Crystal & Space group & System & Functional & Remark & Result & measured \\
\hline
AlInGa4N6 & Cm & - & GFN1-xTB (tight binding) & - & shear modulus (Hill average) 45.77 GPa; Young's modulus (Hill average) 118.3 GPa; highest zone-centre vibration of the computed cell 491.1 cm⁻¹; energy of mixing from AlIn5N6 and AlGa5N6 in the P31m structure -38.88 meV/atom; Poisson's ratio (Hill average) 0.292; Vickers hardness (empirical estimate) 6.911 GPa & - \\
FeCo2Pt & Pmmm, #47 & - & EAM (force field) & without LO-TO splitting & top optical phonon 288 cm⁻¹ & - \\
beta-tritin tetranitride & - & (0001) surface plane, 8.6 Å thin film & r2SCAN+rVV10 & - & electron affinity 5.66 eV & - \\
ordered CdS0.25Se0.25Te0.5 & R3m, #160 & (11-20) surface plane, 4.4 Å thin film & HSE & - & electron affinity 3.32 eV & - \\
rock-salt SrS & Fm-3m & (110) surface, 4.2 Å film & GGA-PBEsol & - & ionization potential 4.63 eV & - \\
WC-type niobium(III) nitride & P-6m2, #187 & (11-20) surface plane, 8.9 Å thin film & DFT-LDA & - & density of states within about 0.2 eV of the Fermi level 0.576 states/eV per atom & - \\
3R-MoSSe & - & ultrathin sheet, 3-layer & HSE03 & - & calculated band gap 0.73 eV & MoSSe (Janus 1H monolayer, P3m1): optical gap = 1.75 eV (monolayer, 77 K, photoluminescence) \\
trinickel tetrasulfide & I4_1/amd, #141 & neutral vacancy on the nickel sublattice (VNi) (4-fold site), 28-site supercell, μ_S at the S-rich limit & r²SCAN & doubtful: it includes the strain energy of another functional's geometry & defect formation energy 0.29 eV & - \\
ordered MoS0.5Se1.5 & P3m1, #156 & neutral vacancy on the molybdenum sublattice (VMo) (next to 6 Se), 24-atom supercell at -1% equibiaxial strain parallel to (0001), pure elements as reservoirs & MACE-MPA-0 (machine-learned potential) & doubtful: it includes the strain energy of another functional's geometry & defect formation energy 3.71 eV & - \\
ordered Ga0.5Al0.5N & P3m1, #156 & (11-20) surface plane, 9.5 Å thin film & HSE06@PBE & - & calculated band gap 3.49 eV & - \\
MgHgZnTe3 & P3m1, #156 & (11-20) surface plane, 6.7 Å thin film & GGA-PBEsol & - & electron affinity 3.71 eV & - \\
strontium manganese trioxide & I4/mcm, #140 & neutral vacancy on the manganese sublattice (VMn), 40-atom supercell, referenced to the pure elements & GGA-PBEsol & doubtful & defect formation energy 7.43 eV & - \\
GeSiC2 & P-6m2 & Al substituting for Ge, 1 in 9 & rev-vdW-DF2 & - & calculated widest gap near the Fermi level 1.061 eV; calculated gap between filled and empty levels 0.000 eV & - \\
rutile-type silicon(IV) oxide & - & germanium-on-silicon substitution (GeSi), on 1 of 8 sublattice sites & DFT-LDA & doubtful & substitution energy 3.46 eV & - \\
HfNb8N9 & C2 & middle pair & PET-MAD-S 1.6 (machine-learned potential) & - & interaction energy of the pair (negative for attraction) 0.025 eV & - \\
Heusler Co2MnGa & Fm-3m & neutral Co vacancy, 32-atom cell & GGA-PBEsol & doubtful & net spin moment of the cell 31.52 μB & - \\